compound, symmetry, case, observed, theory, remark, result
palmierite-type Sr3V2O8, -, "ε = +2.4% along [0001], all other strain components zero", "unstrained Sr3V2O8 (R-3m): band gap = 3.45 eV (powder, 295 K, UV-visible diffuse reflectance)", HSE, -, calculated minimum direct band gap 5.384 eV
GaAl3O6, Cm, -, -, GGA-PBE, -, ΔH_f -2.70 eV per atom
ordered W0.5Mo0.5Co, "Cmmm, No. 65", -, -, PET-OMat-S (machine-learned potential), -, Voigt–Reuss–Hill shear modulus 111.4 GPa; polycrystalline Young's modulus (Hill) 291.5 GPa; ν_VRH 0.309; v_L (polycrystal) 5.640 km/s; transverse elastic wave velocity in the polycrystal 2.966 km/s; elastic Debye temperature θ_D 419.5 K
CdMg5Te6, "C2, No. 5", +2% [010] uniaxial strain, -, HSE06@PBE, -, calculated band gap 0.92 eV
SnPbBi4Te8, -, atomically thin sheet, -, GGA-PBEsol, doubtful: the gap is so narrow that the bands may be crossed or inverted, calculated band gap 0.11 eV
Ti3Co2Al2, "C2/m, No. 12", "biaxial ε_∥ = -0.75%, (001) plane", -, GGA-PBE, -, density of electronic states g(E) within roughly 0.2 eV on either side of the Fermi level 0.858 states/eV per atom
SrAu2, "P6/mmm, No. 191", "biaxial ε_∥ = -1.5%, (0001) plane", unstrained SrAu2 (Imma): volume = 24.15 Å³/atom (diffraction), PET-OMAD-S (machine-learned potential), -, V/N 24.2 Å³ per atom
WMo2Al, "Ama2, No. 40", +1.2% [001] uniaxial strain, -, r²SCAN, -, density of electronic states g(E) within roughly 0.2 eV on either side of the Fermi level 0.429 states/eV per atom; E(ε) − E(0) 2.022 meV atom⁻¹; uniaxial stress σ (positive in tension) 3.659 GPa